Computed values

Calculations on Al7Rh in #123 with LDA yield a volume of 15 Å³/atom. Calculations on Br6K2LaRb in #146 (biaxial ε∥ = -1%, (0001) plane) with r2SCAN yield a volume of 42 Å³/atom. Calculations on ordered Sr0.5Ca0.5O2 in #5 (biaxial ε∥ = +1.5%, (001) plane) with r2SCAN yield a volume of 14 Å³/atom. Calculations on GeS2 in #122 (biaxial ε∥ = +1.5%, (001) plane) with PBEsol yield a volume of 24 Å³/atom. In the lab, unstrained GeS2 (I-42d) shows a volume of 22.88 Å³/atom (diffraction). With Stillinger-Weber (force field), we obtain for ordered Cd0.25Zn0.75Se in #160 (biaxial ε∥ = +2.4%, (11-20) plane) a volume of 25 Å³/atom. Calculations on CsF6KTi in #149 with r2SCAN yield a volume of 22 Å³/atom. With MS1, we obtain for Hf2InN in #194 a volume of 17 Å³/atom. With AM05, we obtain for B3P2Sb in #156 (biaxial ε∥ = +0.75%, (0001) plane) a volume of 14 Å³/atom.